Simulation summary

cubic Ni$_3$W$_3$C (Fd$\bar{3}$m) by r²SCAN, from the Fermi surface -> mean plasma frequency 1.91 eV
cubic SnTaTi$_2$ (Fm$\bar{3}$m) by DFT-r2SCAN -> energy of formation -0.22 eV/atom
orthorhombic Ta$_3$GaO$_9$ (Pmc2$_1$) by DFT-r2SCAN -> theoretical band gap 3.37 eV
cubic Ca$_4$TeS$_3$ (Pm$\bar{3}$m), temperature: 300, grain: 20, mass of: Te, mass: 79.0 by Boltzmann equation in r²SCAN, with Te's mass set to 79 -> mean lattice thermal conductivity in grains of 20 nm at 300 K by the Boltzmann equation in r2SCAN, with one element's mass changed 2.61 W/(m K)
orthorhombic Li$_2$B$_2$S$_5$ (Cmcm) by DFT-r2SCAN -> density 1.82 g/cm³, energy above competing phases 5 meV/atom, cohesive energy 4.18 eV/atom
tetragonal MgY$_5$Te$_4$ (I4/m), (110) slab by r²SCAN+rVV10 -> surface energy 0.79 J/m2
tetragonal AlReGe (P4/nmm) by r²SCAN+rVV10 -> density 11.11 g/cm³, energy above competing phases 32 meV/atom, cohesive energy 5.51 eV/atom
monoclinic ZnSc$_2$Si$_2$ (C2/m) by DFT-r2SCAN -> energy of formation -0.67 eV/atom
C14 Cr$_2$Ta by DFT-r2SCAN -> volume 13.7 Å³/atom; vs measured: volume 14.11 Å³/atom (diffraction)
AgSbTe (Pnma), temperature: 300 by Boltzmann equation in r²SCAN (remark: without scattering by electrons) -> mean lattice thermal conductivity in r2SCAN at 300 K 1.4 W/(m K), lattice thermal conductivity in its worst direction at 300 K by the Boltzmann equation in r2SCAN 1.20 W/(m K), ratio of the best direction's lattice thermal conductivity to the worst's at 300 K by the Boltzmann equation in r2SCAN 1.48
orthorhombic Ni$_3$La$_4$O$_{10}$ (Cmce) by DFT-r2SCAN -> energy of formation -2.69 eV/atom
stannite Cu2ZnSiTe4 (I-42m) by r²SCAN+rVV10 -> least Grüneisen parameter of a zone-centre line above 50 cm⁻¹ -1.52, highest zone-centre line's Grüneisen parameter 1.15, highest Raman-active line's slope with pressure 6.74 cm⁻¹ per GPa, highest zone-centre line's slope with pressure 6.74 cm⁻¹ per GPa, highest vibration at Γ, without the longitudinal shift 352 cm⁻¹, bulk modulus under hydrostatic pressure 60 GPa
NiSnF4 (P-1), (001) surface by r²SCAN+U -> ionization energy 6.08 eV
orthorhombic SnTi$_2$CaO$_6$ (Pmn2$_1$) by r²SCAN+rVV10 -> density 4.98 g/cm³, energy above competing phases 90 meV/atom, cohesive energy 6.23 eV/atom
Y6TeO12 (R-3) by the Bethe-Salpeter equation (on r²SCAN's bands) -> binding energy of the lowest singlet exciton by the Bethe-Salpeter equation 0.630 eV, height of the lowest singlet exciton above the lowest triplet 272.0 meV, separation of the lowest singlet from the first that isn't dark 103 meV, height of the first bright exciton above the lowest singlet 113 meV
tetragonal Al$_2$GeS (I$\bar{4}$2d) by DFT-HSE06 -> net moment 0.00 μB/atom